First-principles data

| Formula | Space group | System | experiment | Functional | Remark | Result |
|---|---|---|---|---|---|---|
| RhCoPt2 | No. 166 | (11-20) face, 6.7 Å film | - | DFT (PBEsol) | - | mean nearest-neighbour distance 2.524 Å; film thickness t from the outermost nuclear positions 5.264 Å; shortest interatomic contact 2.390 Å |
| TiMnGaC | No. 187 | neutral manganese vacancy defect, 32-atom cell | - | DFT (r2SCAN) | - | mean radial shift ⟨Δr⟩ of the defect's first neighbours (negative if inward) 0.089 Å; greatest distance moved by any host atom 0.120 Å |
| Ba2LaTaO6 | No. 148 | hafnium dopant on a barium site, 25% Hf | - | DFT (LDA) | - | theoretical largest spacing between adjacent energy levels near the Fermi level 2.781 eV; theoretical energy of the lowest unoccupied state relative to the highest occupied state 0.383 eV |
| BaCuAs | P213 | neutral Cu vacancy, 24-atom cell, from the pure elements | - | MACE-MPA-0 (machine-learned potential) | - | formation enthalpy 0.20 eV |
| RbAgS3 | C2/c | - | - | hybrid DFT (HSE06) | - | average distance between Rb and its 20 nearest neighbours 4.088 Å |
| MgRh2Zn2 | No. 127 | (100) face, 10.3 Å film | - | DFT (r2SCAN) | - | mean nearest-neighbour distance 2.552 Å; film thickness t from the outermost nuclear positions 9.162 Å; shortest interatomic contact 2.474 Å |
| Ti4MoAl3 | No. 8 | lead dopant on an aluminum site (next to 4 Al, 2 Mo and 6 Ti), 1 in 15 | - | DFT (r2SCAN) | - | cell length a 9.992 Å; length of lattice vector b 9.241 Å; c lattice constant 2.834 Å; average distance from the impurity site to the 12 nearest atoms 2.916 Å; relative change in mean atomic volume 1.428 % |
| Sr3Cu2Zn2Sb4 | No. 164 | gallium dopant on a zinc site, 1 in 6 | - | SevenNet-l3i5 (machine-learned potential) | - | energy of substitution 0.17 eV |
| Ag3Cu2Al3 | No. 156 | (11-20) face, 4.3 Å film | - | hybrid DFT (HSE06) | doubtful: it includes the strain energy of another functional's geometry | surface energy γ 1.00 J/m^2 |
| Ta6Nb2CN3 | No. 10 | - | - | MS-PBEl | - | near-Fermi-level density of states (DOS, window half-width ≈ 0.4 eV) 0.393 states/eV per atom |
| PbSn2Se2Te | No. 4 | bismuth dopant on a tin site, 1 in 8 | - | hybrid DFT (HSE06) | - | theoretical largest spacing between adjacent energy levels near the Fermi level 0.468 eV; theoretical energy of the lowest unoccupied state relative to the highest occupied state 0.000 eV |
| orthorhombic LaInO3 | No. 62 | calcium dopant on a lanthanum site, 1 in 8 | - | AM05 | doubtful: the moment doesn't fit the electron count, so bands are partly filled on this k-mesh | total magnetic moment per cell 0.583 Bohr magnetons; largest on-site spin moment 0.038 Bohr magnetons |
| CsPbI2Br | No. 36 | - | CsPbI2Br (P21/m): volume 48.16 Å³/atom (295 K, diffraction) | DFT (PBEsol) | - | volume per atom 41.7 Å³/atom |
| CdZn3Se2Te2 | No. 160 | (11-20) face, 8.4 Å film | - | PET-OMat-S (machine-learned potential) | - | surface energy γ 0.22 J/m^2 |
| Zn2SeTe | P3m1 | neutral Te-on-Zn antisite (next to 3 Se and 1 Te), 36-atom cell, from the pure elements | - | r2SCAN+D4+SOC | doubtful: it includes the strain energy of another functional's geometry | formation enthalpy 3.24 eV |
| Y2MnIr4Si3 | No. 115 | - | - | BEEF-vdW | not the ground state | near-Fermi-level density of states (DOS, window half-width ≈ 0.4 eV) 0.586 states/eV per atom; spin polarization near the Fermi level -10.96 %; largest on-site spin moment 3.076 Bohr magnetons |